DFT results

[GLLB-SC] TiSi2O6 in C2, +1.6% axial strain in the [010] direction (remark: doubtful): effective mass of electrons = 5.70 m_e
[r2SCAN] NbSe2, sheet, +2.4% biaxial strain in its plane (remark: without LO-TO splitting): maximum zone-center phonon frequency (no LO-TO splitting) = 279 1/cm
[PBEsol] Fe2BiTiO6 in R3, (0001) plane strained biaxially by +1%: a = 5.322 Å, lattice parameter c = 13.88 Å, crystal density = 6.796 g/cm^3, mean nearest-neighbor separation = 1.992 Å, shortest center-to-vertex distance in the Bi coordination polyhedron = 2.285 Å, longest Bi bond length in the first coordination shell = 2.455 Å
[PBEsol] GaMn in Pm-3m (remark: not the ground state): crystal density = 7.811 g/cm^3, mean nearest-neighbor separation = 2.582 Å, a = 2.981 Å, average nearest-neighbor distance at the 8-coordinate Ga site = 2.582 Å
[PBEsol] alpha-MoSi2: density of states N(E) averaged over approximately E_F ± 0.2 eV = 0.086 states/eV per atom
[r2SCAN] AlB2-type LuB2 in P6/mmm, under biaxial strain of -1.5% in the (0001) plane, other dimensions fixed: mean nearest-neighbor separation = 2.097 Å, shortest center-to-vertex distance in the B coordination polyhedron = 1.840 Å, longest B bond length in the first coordination shell = 1.840 Å
[PBE0] AlGa3In2As6 in P3m1: calculated band gap E_g = 1.49 eV
[PBE+SOC] rock-salt CaSe in Fm-3m: atomic volume = 26.6 A^3/atom
[PBEsol] K6NbPSe8 in R3: enthalpy of formation = -0.95 eV atom⁻¹
[PBE] KNaNiF4 in Fmm2, -1% biaxial strain in the (110) plane: atomic volume = 14.3 A^3/atom
[SevenNet-l3i5 (machine-learned potential)] Ba2InNbO6 in P4/mmm: atomic volume = 15.0 A^3/atom
[PBE] rocksalt TaC: atomic volume = 11.2 A^3/atom; vs experiment: volume = 11.04 Å³/atom (diffraction)
[PBEsol] HgZnTe2 in R3m, +2.4% biaxial strain in the (0001) plane: lowest q = 0 optical phonon frequency ν_opt (minus sign if imaginary) = 24.55 1/cm
[PET-OMat-S (machine-learned potential)] NiCo2RuSi8 in R3m, (10-10) plane strained biaxially by +1%: strain energy = 1.539 meV atom⁻¹, avg. in-plane stress (+ = tension) = 1.835 GPa
[PBEsol] C15 V2Zr in Fd-3m: density of states N(E) averaged over approximately E_F ± 0.2 eV = 1.871 states/eV per atom
[PBEsol] ordered Na2MgSe0.5S1.5 in P1: energy relative to the ordered Fmm2 structure = 0.156 meV atom⁻¹